{"formula": "InGa3AsSb3", "sg": "Pmm2", "xc": "HSE06", "calculated widest gap near the Fermi level [eV]": 0.363, "calculated gap between filled and empty levels [eV]": 0.363}
{"formula": "orthorhombic Mg3ZnO4", "sg": "Imm2", "case": "gallium incorporated on the zinc sublattice, 1-in-8 replacement", "xc": "HSE06", "calculated widest gap near the Fermi level [eV]": 3.947, "calculated gap between filled and empty levels [eV]": 0.000}
{"formula": "trigonal Li2BaMnV2O8", "sg": "P-3", "case": "neutral lithium self-interstitial, 42-atom simulation cell", "xc": "vdW-DF2", "remark": "doubtful", "calculated widest gap near the Fermi level [eV]": 1.617}
{"formula": "orthorhombic SiGe", "sg": "Amm2", "case": "ε_biaxial = +1.5%, strain plane (10-10)", "xc": "GW (G0W0 from PBEsol)", "calculated widest gap near the Fermi level [eV]": 0.634, "calculated gap between filled and empty levels [eV]": 0.634, "experiment": "Si0.5Ge0.5 (alloy, amorphous): optical gap 1.43 eV (film, hydrogenated a-Si,Ge:H, about 50 at.% Ge, magnetron sputtered, Tauc plot)"}
{"formula": "tetragonal Rb2GeCl4Br2", "sg": "I4/mmm", "case": "sulfur incorporated on the chlorine sublattice, 1-in-16 replacement", "xc": "r2SCAN+rVV10", "calculated widest gap near the Fermi level [eV]": 1.451, "calculated gap between filled and empty levels [eV]": 0.000}
{"formula": "Zr2TiS3Se3", "case": "2D slab", "xc": "HSE06", "calculated widest gap near the Fermi level [eV]": 1.052, "calculated gap between filled and empty levels [eV]": 1.052}
{"formula": "monoclinic Na2GeSe3", "sg": "P21/c", "xc": "HSE06", "calculated widest gap near the Fermi level [eV]": 2.665, "calculated gap between filled and empty levels [eV]": 2.665, "experiment": "band gap 2.6 eV (absorption edge in optical transmission)"}
{"formula": "tetragonal MgTl2SiSe4", "sg": "I-42m", "xc": "HSE06", "calculated widest gap near the Fermi level [eV]": 1.212, "calculated gap between filled and empty levels [eV]": 1.212}
{"formula": "Sr4Ti3O10", "sg": "I4/mmm", "xc": "DD-r2SCANH", "calculated widest gap near the Fermi level [eV]": 3.892, "calculated gap between filled and empty levels [eV]": 3.892, "experiment": "Sr4Ti3O10 (I4/mmm): band gap 3.39 eV (film, 49.3 nm, in the basal plane, ellipsometry and reflectivity)"}
{"formula": "orthorhombic disilicon dinitride oxide", "sg": "Cmc21", "case": "ruthenium incorporated on the silicon sublattice, with 25% ruthenium", "xc": "r²SCAN", "calculated widest gap near the Fermi level [eV]": 1.064, "calculated gap between filled and empty levels [eV]": 1.064}
{"formula": "HfGeO4", "sg": "P4/nbm", "case": "Y substituting for Hf, 1 in 8", "xc": "GGA-PBEsol", "calculated widest gap near the Fermi level [eV]": 3.893, "calculated gap between filled and empty levels [eV]": 0.000}
{"formula": "orthorhombic K2Li4AsSb", "sg": "Pmm2", "xc": "DD-r2SCANH", "calculated widest gap near the Fermi level [eV]": 1.861, "calculated gap between filled and empty levels [eV]": 1.861}
{"formula": "monoclinic Ga4AlP2Sb3", "sg": "Cm", "xc": "PBE0", "calculated widest gap near the Fermi level [eV]": 0.823, "calculated gap between filled and empty levels [eV]": 0.823}
{"formula": "orthorhombic CaLaCuTe3", "sg": "Cmcm", "case": "lithium incorporated on the copper sublattice, 1-in-6 replacement", "xc": "DD-r2SCANH", "calculated widest gap near the Fermi level [eV]": 1.696, "calculated gap between filled and empty levels [eV]": 1.696}
{"formula": "NaZnSeH", "sg": "R-3m", "case": "Cu substituting for Zn, 1 in 8", "xc": "HSE06", "calculated widest gap near the Fermi level [eV]": 1.805, "calculated gap between filled and empty levels [eV]": 1.027, "net spin moment of the cell [μB]": 1, "largest spin moment on one atom [μB]": 0.412}
{"formula": "NaScBi2O6", "sg": "R3", "case": "Te substituting for Bi (site 1 of 2), 1 in 8", "xc": "revTPSS", "calculated widest gap near the Fermi level [eV]": 0.801, "calculated gap between filled and empty levels [eV]": 0.000}
{"formula": "ilmenite CdSnO3", "sg": "R-3", "case": "Ca substituting for Sn, 1 in 8", "xc": "PBEsol0", "calculated widest gap near the Fermi level [eV]": 1.919, "calculated gap between filled and empty levels [eV]": 0.901, "net spin moment of the cell [μB]": 2, "largest spin moment on one atom [μB]": 0.291, "experiment": "undoped CdSnO3 (ilmenite, R-3): band gap 3.07 eV"}
{"formula": "InGaO3 II", "case": "tantalum incorporated on the gallium sublattice, 1-in-6 replacement", "xc": "LDA", "calculated widest gap near the Fermi level [eV]": 1.317, "calculated gap between filled and empty levels [eV]": 0.000, "experiment": "undoped InGaO3 (β-Ga2O3 type, C2/m): band gap 3.3 eV (approximate)"}
{"formula": "triclinic Mg2CdZn3Te6", "sg": "P1", "case": "copper incorporated on the magnesium sublattice (site 2 of 2), 1-in-4 replacement", "xc": "HSE06", "calculated widest gap near the Fermi level [eV]": 1.922, "calculated gap between filled and empty levels [eV]": 0.000}
{"formula": "hexagonal barium nickelate", "sg": "P63mc", "case": "cesium incorporated on the barium sublattice, 1-in-6 replacement", "xc": "OFR2", "remark": "doubtful", "calculated widest gap near the Fermi level [eV]": 1.268, "calculated gap between filled and empty levels [eV]": 0.000}
{"formula": "AuSi7C8", "sg": "P1", "case": "middle pair", "xc": "GGA-PBEsol", "calculated widest gap near the Fermi level [eV]": 1.571, "calculated gap between filled and empty levels [eV]": 0.000}
{"formula": "trigonal Ga7AlSe6S2", "sg": "P3m1", "case": "bismuth incorporated on the sulfur sublattice (next to 3 Ga), 1-in-6 replacement", "xc": "HSE06+D3(BJ)", "calculated widest gap near the Fermi level [eV]": 1.153, "calculated gap between filled and empty levels [eV]": 0.000}
{"formula": "cubic Ba2InSbO6", "sg": "Fm-3m", "xc": "DD-RSH-CAM", "calculated widest gap near the Fermi level [eV]": 3.561, "calculated gap between filled and empty levels [eV]": 3.561}
{"formula": "Sc2Bi2Sb2Te9", "case": "neutral antimony on the scandium site (site 1 of 2) in a sheet, 30-atom simulation cell", "xc": "LDA", "calculated widest gap near the Fermi level [eV]": 0.928, "calculated gap between filled and empty levels [eV]": 0.928}